DFT results

We ran DFT (r2SCAN) on Au_Hg (site 3 of 3) in Hg3Cd3MgS7 (space group Cm) (dopant: Au, 11.1%) and found that its cell parameter a is 18.14 angstrom, its unit-cell parameter b is 4.120 angstrom, its unit-cell edge length c is 10.12 angstrom, its mean dopant–neighbour distance over the 4 closest atoms is 2.547 angstrom and its change in cell volume per atom is -0.832 %. We ran DFT (PBEsol) on Gd2Tl (space group P63/mmc) and found that its cell parameter a is 5.367 angstrom, its unit-cell edge length c is 6.662 angstrom, its mass density is 10.37 g/cc, its avg. NN distance rNN is 3.176 angstrom and its shortest nearest-neighbor distance is 3.099 angstrom. Experimentally, it has a = 5.399, c = 6.735 Å (diffraction). We ran DFT (r2SCAN) on Si_Ga (8-fold site) in Sn2Ga3Au8 (space group C2/m) (substituted fraction x = 1/6) and found that its cell parameter a is 13.85 angstrom, its unit-cell parameter b is 7.827 angstrom, its unit-cell edge length c is 5.050 angstrom, its mean dopant–neighbour distance over the 8 closest atoms is 2.740 angstrom and its change in cell volume per atom is -0.204 %. We ran DFT (PBEsol) on In2YRbCl6 (space group R3) and found that its cell parameter a is 7.725 angstrom and its unit-cell edge length c is 19.42 angstrom.